According to r2SCAN+rVV10, In2AsTe in R-3m has a net magnetic moment μ of 0.00 μ_B/atom.

According to r2SCAN+rVV10, β-InSe (temperature: 300) has a κL along c at 300 K (r2SCAN-BTE) of 1.66 W/m·K. Experimentally, InSe (R3m) has a thermal conductivity of 0.76 W/(m K) (along c, 295 K, time-domain thermoreflectance).